1. trigonal calcium magnesium nitride (P3̄m1), start: r²SCAN: G0W0@r2SCAN minimum over k of E_c(k) − E_v(k) in r2SCAN-based G0W0 3.82 eV, energy difference between the lowest direct and fundamental quasiparticle gaps (G₀W₀, r²SCAN starting point) 0.00 eV [observed: band gap = 3.25 eV (powder, optical reflectance)]
2. tetragonal Br₄Fr₄ITl (P4mm): the RPA on the volume (on PBEsol's orbitals) volume in the random-phase approximation 40.12 Å³ per atom
3. trigonal Na₁₅P₃U₂ (P3̄m1): r²SCAN E_f -0.30 eV atom⁻¹
4. monoclinic CoO₅PRh (C2/c): a study of an altermagnet's splitting in HSE06 (with r2SCAN's k-mesh correction) (remark: from a coarse k-mesh) mean AM spin splitting at the HSE06 level 0.087 eV